[PBE] InGaAlN3 (Cm), +3% uniaxial strain along [100], other dimensions held: mean NN distance = 1.988 angstrom, minimum distance from Ga to its nearest neighbors = 1.979 angstrom, longest center-to-vertex distance in the Ga coordination polyhedron = 2.059 angstrom
[r2SCAN] rock-salt germanium carbide, (001) biaxial strain, ε = -3%: ρ = 7.033 g/cc, mean NN distance = 2.109 angstrom, minimum distance from C to its nearest neighbors = 2.109 angstrom, longest center-to-vertex distance in the C coordination polyhedron = 2.247 angstrom, lattice strain Δd/d0 of the (001) planes = 3.343 %
[PBE+U] Sb2Fe2Ga2O9 (Pbam): atomic volume = 13.7 Å^3/atom
[PBEsol] PtCuSn2 (P-3m1): electronic density of states near the Fermi level (within about 0.2 eV) = 0.358 states/eV per atom, average electron speed at the Fermi level = 9.484 10⁵ m/s
[PBE] ordered SnGe1.5Si0.5N4 (Pm), (001) biaxial strain, ε = +2%: a-axis length = 8.378 angstrom, unit cell dimension b = 3.253 angstrom, c lattice constant = 8.242 angstrom, ρ = 5.056 g/cc, mean NN distance = 1.859 angstrom, minimum distance from Sn to its nearest neighbors = 1.999 angstrom
[HSE06] molybdenum disulphide, nanosheet, +2% equibiaxial in-plane strain: ionization potential = 6.30 eV
[PBEsol] manganese aluminum (Pm-3m): ρ = 5.504 g/cc, mean NN distance = 2.523 angstrom, a-axis length = 2.913 angstrom, average nearest-neighbor distance at the 8-coordinate Mn site = 2.523 angstrom [experimental value: a = 2.98 Å (CsCl type); MnAl (τ (L1_0), P4/mmm): density = 5.2 g/cm³]
[PBEsol+D3] MgGa2GeN4 (Pmm2), (001) biaxial strain, ε = +2%: calculated E_gap = 0.88 eV
[MACE-MPA-0 (machine-learned potential)] 3R-LaCuO2, (0001) biaxial strain, ε = +0.75%: energy difference ΔE with respect to the unstrained lattice = 1.049 meV/atom, mean biaxial stress (tension positive) = 1.225 GPa
[PBE] MnSnNP (P3m1), uniaxially strained by +1% along [1-100], zero transverse strain: magnetic moment = 0.55 μB/atom
[GFN1-xTB (tight binding)] IrCo3Si4 (R3), -3% (0001) biaxial strain, out-of-plane dimension fixed: lowest zone-centre optic mode frequency (negative when imaginary) = 144.9 cm⁻¹
[PBE] MoTi2Cr2N5 (R3m): magnetic moment = 0.45 μB/atom
[GFN1-xTB (tight binding)] IrCoNi2Si4 (Pm) (remark: doubtful: it relaxed to a cell whose proportions differ from the given one's by over 8%): atomic volume = 13.8 Å^3/atom
[r2SCAN] InAlBN3 (P3m1) (remark: doubtful): formation energy from the elements = -0.48 eV atom⁻¹
[LDA] ReBiO4 (Cmcm), -1% uniaxial strain along [001]: atomic volume = 13.0 Å^3/atom [experimental value: unstrained ReBiO4 (Cmcm): volume = 13.20 Å³/atom (diffraction)]
[r2SCAN] Pt3Ni3Sn2 (P-4m2) (remark: doubtful): electronic density of states near the Fermi level (within about 0.2 eV) = 0.386 states/eV per atom